According to rSCAN, the hexagonal-diamond germanium (0001) surface (9.9 Å slab, dangling bonds saturated with H) has an electron affinity (EA) of 3.97 eV.
At the HSE level, the AlBN₂ (112̄0) surface (P3m1, no. 156) (5.7 Å thick) shows an electron affinity (EA) of 2.40 eV.
At the PBE+D3(BJ) level, the rock-salt rubidium chloride (001) surface (13.1 Å thick) shows an electron affinity (EA) of 1.19 eV. Experiment gives RbCl (Fm-3m) an electron affinity of 0.5 eV (film, photoelectric yield with synchrotron radiation).
At the HSE06@PBE level, a 2D form of CdTeMoO₆ (P4̄2₁m, no. 113) (2-layer stack) shows an electron affinity (EA) of 4.44 eV.